Simulation summary

- ordered Sn₀.₂₅Ge₀.₇₅Te in R-3m, rhombohedral: SevenNet-0 (machine-learned potential) elastic stiffness coefficient c44 55.08 GPa, ν (Hill average) 0.249, longitudinal sound velocity v_l (polycrystalline) 3.857 km s⁻¹, polycrystalline transverse sound velocity 2.229 km s⁻¹, Debye temperature (elastic) 241.3 K [experimental value: Sn0.25Ge0.75Te (alloy, R3m): longitudinal speed of sound 3 km/s (resonant ultrasound spectroscopy), transverse speed of sound 1.6 km/s (resonant ultrasound spectroscopy); Sn0.25Ge0.75Te (alloy, R3m): Poisson's ratio 0.29 (resonant ultrasound spectroscopy at room temperature)]
- MnAu₂Ag₆ in P-1, triclinic, ε = +2% along [100], all other strain components zero: HSE06 magnetic moment per atom 0.5 Bohr magnetons per atom
- Ni5AgCu4Bi2 in Cm: r2SCAN atomic volume 14 Å^3/atom
- cubic PbTiO3 in Pm-3m: PBEsol 50th-percentile optical transition energy 5.050 eV
- orthorhombic KNbO₃, at a pressure of 5 GPa: HSE06 (remark: doubtful) reciprocal of the direction-averaged inverse hole effective mass 1.524 m0
- ordered Mg₂SnS₁.₅Te₁.₅ in P3m1, trigonal: mTASK theoretical band gap 0.9 eV
- KSnAs in P63mc, +1% biaxial strain in the (10-10) plane: LDA electron effective mass 0.09 m0
- CaYSeS in P4mm, tetragonal: r2SCAN formation energy per atom -2.3 eV per atom
- Ba₂MgAgAl₄ in C2/m, monoclinic, -1.6% [010] uniaxial strain: r2SCAN electronic DOS in a window of about ±0.2 eV centered on the Fermi energy 0.581 states/eV per atom, strain energy per atom 1.587 meV/atom, applied uniaxial stress (σ > 0 for tension) -1.138 GPa
- Li₂HgSnS₂Te₂ in C2, monoclinic: PET-MAD-S 1.6 (machine-learned potential) min. optical phonon freq. at Γ (imag. as negative) 37.94 cm⁻¹
- NiPd₃Au₃Al in C2/c, monoclinic: SevenNet-0 (machine-learned potential) formation energy per atom -0.3 eV per atom
- phenanthrene (C₁₄H₁₀), at a pressure of 2 GPa: non-SCC DFTB+LJ (tight binding) (remark: doubtful) electron effective mass 8.99 m0
- CsCl-type PuSe: PBEsol atomic volume 22 Å^3/atom [experimental value: PuSe (Fm-3m): volume 24.05 Å³/atom (diffraction)]
- LaCoIr in Imma, orthorhombic: HSE06 (remark: without LO-TO splitting) highest Γ-point phonon frequency 217 cm⁻¹
- YGa₃ in Pm-3m, cubic: r2SCAN (remark: without LO-TO splitting) highest Γ-point phonon frequency 212 cm⁻¹
- Pb₂C in Fm-3m, cubic: PBEsol electronic DOS in a window of about ±0.2 eV centered on the Fermi energy 0.149 states/eV per atom